CrWN2 (No. 38); r2SCAN; average volume per atom 10.2 A^3/atom
diantimony trisulfide (Sb2S3) (No. 8); r2SCAN; average volume per atom 27.8 A^3/atom [measured: Sb2S3 (Pnma): volume 24.37 Å³/atom (diffraction)]
Fe2SiB2 (No. 139); r2SCAN; average volume per atom 8.6 A^3/atom
V4BeSiSb2 (No. 140); r2SCAN; average volume per atom 15.6 A^3/atom
orthorhombic distrontium silicide; r2SCAN; average volume per atom 33.4 A^3/atom [measured: volume 33.35 Å³/atom (diffraction)]
RuPSe (P21/c); r²SCAN+rVV10; average volume per atom 16.3 A^3/atom
Sc6OsTe2 (No. 189); r2SCAN; average volume per atom 22.2 A^3/atom [measured: volume 21.63 Å³/atom (diffraction)]
lithium aluminum disulfide (LiAlS2) (No. 122); r2SCAN; average volume per atom 19.8 A^3/atom
YWN3 (No. 33); r2SCAN; average volume per atom 12.0 A^3/atom
Cd3Si13P12Cl10 (No. 157); r2SCAN; average volume per atom 24.9 A^3/atom
Sr2MnO3Cl (P4/nmm); r²SCAN+U; average volume per atom 15.8 A^3/atom [measured: volume 15.54 Å³/atom (diffraction)]
KNaMgTe2 (No. 46); PBE; average volume per atom 35.5 A^3/atom
Y5CdAs4 (No. 87); r2SCAN; average volume per atom 25.4 A^3/atom
ordered Mg0.5Cd0.5Zr3 (No. 123); r²SCAN+rVV10; average volume per atom 22.5 A^3/atom
Na3MnCr3O8 (No. 166); r²SCAN+U; average volume per atom 10.7 A^3/atom
copper iron diselenide (CuFeSe2) (No. 160); r2SCAN; average volume per atom 21.2 A^3/atom [measured: CuFeSe2 (P-42c): volume 21.12 Å³/atom (diffraction)]
Li5BrF4 (No. 87); r²SCAN0; average volume per atom 10.9 A^3/atom
GdPt (No. 63); r2SCAN; average volume per atom 22.7 A^3/atom [measured: GdPt (Pnma): volume 22.25 Å³/atom (diffraction)]
RuVO2F6 (P21); r²SCAN+U; average volume per atom 12.8 A^3/atom
CsRbPbSn (C2/c); r2SCAN; average volume per atom 47.8 A^3/atom
indium monoarsenide (InAs) (No. 129); PBE; average volume per atom 25.1 A^3/atom [measured: InAs (F-43m): volume 27.79 Å³/atom (diffraction)]
vanadium(IV) oxide (VO2) (No. 8); r²SCAN+U; average volume per atom 9.7 A^3/atom [measured: VO2 (P21/c): volume 9.84 Å³/atom (diffraction)]
Pd2Pt4Si3 (No. 119); PBE; average volume per atom 15.8 A^3/atom
MnRu2O6 (No. 162); r²SCAN+U; average volume per atom 10.8 A^3/atom